First-principles data

formula & space group & system & theory & remark & result & experiment \\
\hline
ordered Zn$_{0.5}$Hg$_{0.5}$I$_2$ & P$\bar{4}$m2, tetragonal & - & DFT-LDA & - & theoretical direct gap E$_g$,dir 1.606 eV & - \\
Cd$_5$PbS$_2$Se$_4$ & Cm, monoclinic & - & r2SCAN meta-GGA & - & theoretical band-gap energy 1.11 eV & - \\
In$_3$PAsBi & Pm, monoclinic & +1.6% biaxial (001) strain at constant perpendicular cell length & SevenNet-0 (machine-learned potential) & - & energy difference ΔE with respect to the unstrained lattice 4.192 meV atom⁻¹; half-trace of the in-plane stress tensor (compression negative) 1.287 GPa & - \\
Co$_6$YCeB$_4$ & P6/mmm, hexagonal & +3% biaxial (0001) strain at constant perpendicular cell length & DFT (PBEsol) & - & theoretical band-gap energy 0.00 eV & - \\
β-Sb$_2$Te$_3$ & - & - & PBE+D3(BJ) & - & volume per atom 30.8 Å³ per atom & Sb2Te3 (R-3m): volume = 31.24 Å³/atom (diffraction) \\
InSc$_5$N$_6$ & P$\bar{3}$m1, trigonal & - & PET-OMAD-S (machine-learned potential) & - & formation energy from the elements -1.71 eV/atom & - \\
Fe$_6$Tm$_2$SrAs$_6$ & Immm, orthorhombic & - & DFT (PBE) & - & formation energy from the elements -0.55 eV/atom & - \\
NbTiSr$_2$O$_6$ & P4/mmm, tetragonal & under biaxial strain of +1.2% in the (110) plane & WC & - & volume per atom 12.7 Å³ per atom & - \\
PbSe & - & ultrathin sheet, under an in-plane biaxial strain of +1.2% & DFT (PBEsol) & - & hole effective mass m$_h$* harmonically averaged over directions 0.126 mₑ; energy difference ΔE with respect to the unstrained lattice 3.419 meV atom⁻¹; avg. in-plane σ$_{2D}$ (tension > 0) 0.943 N/m & - \\
HfMnLa$_2$O$_6$ & P4/mmm, tetragonal & - & LAK & - & net magnetic moment μ 0.43 μB per atom & - \\
Ga$_3$TeSe$_2$ & Cm, monoclinic & -3.6% biaxial (001) strain at constant perpendicular cell length & PBE+D3(BJ) & - & hole effective mass m$_h$* harmonically averaged over directions 0.175 mₑ; energy difference ΔE with respect to the unstrained lattice 19.17 meV atom⁻¹; half-trace of the in-plane stress tensor (compression negative) -3.467 GPa & - \\
Zn$_2$Mg$_2$S$_3$Se & P3m1, trigonal & +1.6% biaxial (0001) strain at constant perpendicular cell length & HSE06 hybrid DFT & - & theoretical band-gap energy 2.99 eV & - \\
ordered AlP$_{0.5}$Sb$_{0.5}$ & P3m1, trigonal & - & PET-OMAD-S (machine-learned potential) & - & volume per atom 24.5 Å³ per atom & - \\
InNiLi$_2$F$_7$ & Imma, orthorhombic & - & PBE+U & - & length of lattice vector a 7.566 Å; lattice parameter b 10.51 Å; unit-cell parameter c 7.049 Å & - \\
ordered W$_{0.5}$Mo$_{0.5}$Te$_2$ & - & ultrathin sheet, under an in-plane biaxial strain of -1% & PET-OMat-S (machine-learned potential) & - & energy difference ΔE with respect to the unstrained lattice 2.438 meV atom⁻¹; avg. in-plane σ$_{2D}$ (tension > 0) -1.103 N/m & - \\
SnZrS$_3$Se & P3m1, trigonal & - & PBE+D3(BJ) & - & hole effective mass m$_h$* harmonically averaged over directions 0.311 mₑ & - \\
Co$_6$WTa & P$\bar{6}$m2, hexagonal & under biaxial strain of -1.2% in the (11$\bar{2}$0) plane & DFT (PBEsol) & doubtful & half-trace of the in-plane stress tensor (compression negative) -6.972 GPa & - \\
Ti3NbCo12 & Cmmm & -0.75% biaxial strain in the (010) plane & DFT (PBEsol) & - & theoretical band-gap energy 0.00 eV & - \\
Au10InBi & C2 & -1% biaxial strain in the (100) plane & PET-OMat-S (machine-learned potential) & - & energy difference ΔE with respect to the unstrained lattice 0.947 meV atom⁻¹; half-trace of the in-plane stress tensor (compression negative) -0.795 GPa & - \\
TiZr$_2$SSe$_5$ & Cm, monoclinic & at a pressure of 1 GPa & r2SCAN+D3(BJ) & - & d$_{max}$ from Se to its first coordination shell 2.685 Å; volume change -2.824 % & - \\
RuTiSr$_2$O$_6$ & P4/mmm, tetragonal & +4.5% shear, axes [100] and [001] & DFT-LDA & - & average DOS within approximately ±0.2 eV of the Fermi level 0.389 states/eV per atom; largest atomic spin magnetic moment 0.001 μB & - \\
Cu2As2O7 & C2/m & - & PBE+D3(BJ) & not the ground state & average DOS within approximately ±0.4 eV of the Fermi level 0.154 states/eV per atom; spin polarisation in the vicinity of the Fermi level -7.78 %; largest atomic spin magnetic moment 0.608 μB & - \\
MnGdSi$_2$ & I4$_1$/amd, tetragonal & - & PBE+U & - & largest atomic spin magnetic moment 6.920 μB & - \\
VMoN$_2$ & P4/mmm, tetragonal & at a pressure of 5 GPa & DFT (PBEsol) & doubtful & average DOS within approximately ±0.2 eV of the Fermi level 0.736 states/eV per atom & - \\